CrKAs2S7 (C2, no. 5); SevenNet-0 (machine-learned potential); volume: 26.9 Å³/atom
NbTaAsP (Imm2, no. 44), +1% (001) biaxial strain; PBE; volume: 17.0 Å³/atom
Sn4MgBa3O12 (Pmm2, no. 25); rigid-ion Morse (force field); volume: 13.8 Å³/atom
fcc copper; PBE; volume: 12.1 Å³/atom; vs lab value: volume = 11.83 Å³/atom (diffraction)